Simulation summary

| crystal | symmetry | method | remark | result | lab value |
|---|---|---|---|---|---|
| PbSnI4 (lead tin iodide) | R-3m | LDA | - | G_VRH 8.22 GPa; Young's modulus (Voigt–Reuss–Hill average) 21.22 GPa; elastic stiffness coefficient c11 31.56 GPa; elastic stiffness coefficient c12 11.93 GPa; elastic stiffness coefficient c13 11.04 GPa | - |
| CuZnCr4O8 | I-4m2 | MACE-MPA-0 (machine-learned potential) | doubtful | G_VRH 47.00 GPa; Young's modulus (Voigt–Reuss–Hill average) 128.2 GPa; Poisson's ratio from the Hill-averaged bulk and shear moduli 0.364; longitudinal sound velocity v_l (polycrystalline) 6.538 km s⁻¹; isotropic aggregate V_S 3.026 km s⁻¹; elastic-constant Debye temperature T_D 459.9 K | - |
| Cd4Mg3S2Se5 | R3m | PET-OMAD-S (machine-learned potential) | - | G_VRH 14.10 GPa; Young's modulus (Voigt–Reuss–Hill average) 38.73 GPa; elastic stiffness coefficient c11 74.02 GPa; elastic stiffness coefficient c12 41.60 GPa; elastic stiffness coefficient c13 36.17 GPa; elastic stiffness coefficient c33 81.16 GPa | - |
| fluorite-type cobalt disilicide | Fm-3m | PET-OMat-S (machine-learned potential) | - | G_VRH 79.49 GPa; Young's modulus (Voigt–Reuss–Hill average) 207.5 GPa; elastic stiffness coefficient c11 253.6 GPa; elastic stiffness coefficient c12 139.9 GPa; elastic stiffness coefficient c44 99.52 GPa | Young's modulus 160 GPa, C11 225 GPa (single crystal, 298 K, ultrasonic), C12 138 GPa (single crystal, 298 K, ultrasonic), C44 84 GPa (single crystal, 298 K, ultrasonic) |
| Fe6PtNi5 | P4/mmm | PET-OMat-S (machine-learned potential) | - | G_VRH 89.98 GPa; Young's modulus (Voigt–Reuss–Hill average) 207.3 GPa; elastic stiffness coefficient c11 255.8 GPa; elastic stiffness coefficient c12 -40.21 GPa; elastic stiffness coefficient c13 65.80 GPa; elastic stiffness coefficient c33 208.0 GPa | - |
| ZrMoN2 | R-3m | PET-OMat-S (machine-learned potential) | - | G_VRH 74.40 GPa; Young's modulus (Voigt–Reuss–Hill average) 205.4 GPa; elastic stiffness coefficient c11 401.7 GPa; elastic stiffness coefficient c12 288.5 GPa; elastic stiffness coefficient c13 187.2 GPa; elastic stiffness coefficient c33 456.0 GPa | - |
| FeIrNi2 intermetallic | Pmm2 | MACE-MPA-0 (machine-learned potential) | - | G_VRH 113.2 GPa; Young's modulus (Voigt–Reuss–Hill average) 292.0 GPa | - |
| yttrium(III) oxide (Y2O3) | P-4m2 | SevenNet-l3i5 (machine-learned potential) | - | G_VRH 40.36 GPa; Young's modulus (Voigt–Reuss–Hill average) 108.5 GPa; elastic stiffness coefficient c11 193.8 GPa; elastic stiffness coefficient c12 110.1 GPa; elastic stiffness coefficient c13 59.14 GPa; elastic stiffness coefficient c33 203.0 GPa | Y2O3 (Ia-3): shear modulus 67 GPa, Young's modulus 173 GPa |
| ordered Ge0.5Si0.5S2 | P-4m2 | LDA | - | G_VRH 19.84 GPa; Young's modulus (Voigt–Reuss–Hill average) 50.80 GPa; elastic stiffness coefficient c11 166.8 GPa; elastic stiffness coefficient c12 -1.07 GPa; elastic stiffness coefficient c13 15.58 GPa | - |
| MgCu5O6 (magnesium copper oxide) | P3m1 | MACE-MPA-0 (machine-learned potential) | - | G_VRH 18.78 GPa; Young's modulus (Voigt–Reuss–Hill average) 53.71 GPa; elastic stiffness coefficient c11 163.7 GPa; elastic stiffness coefficient c12 134.5 GPa; elastic stiffness coefficient c13 102.8 GPa; elastic stiffness coefficient c33 156.8 GPa | - |
| LaLi2Al3 intermetallic | P6/mmm | MACE-MPA-0 (machine-learned potential) | - | G_VRH 40.64 GPa; Young's modulus (Voigt–Reuss–Hill average) 97.62 GPa; elastic stiffness coefficient c11 101.8 GPa; elastic stiffness coefficient c12 28.66 GPa; elastic stiffness coefficient c13 29.67 GPa; elastic stiffness coefficient c33 110.5 GPa | - |
| LuGa2AlO6 (lutetium gallium aluminum oxide) | Cm | SevenNet-l3i5+D3(BJ) (machine-learned potential) | doubtful: it relaxed to a cell whose proportions differ from the given one's by over 8% | G_VRH 69.30 GPa; Young's modulus (Voigt–Reuss–Hill average) 178.5 GPa; Poisson's ratio from the Hill-averaged bulk and shear moduli 0.288; longitudinal sound velocity v_l (polycrystalline) 6.137 km s⁻¹; isotropic aggregate V_S 3.347 km s⁻¹; elastic-constant Debye temperature T_D 489.0 K | - |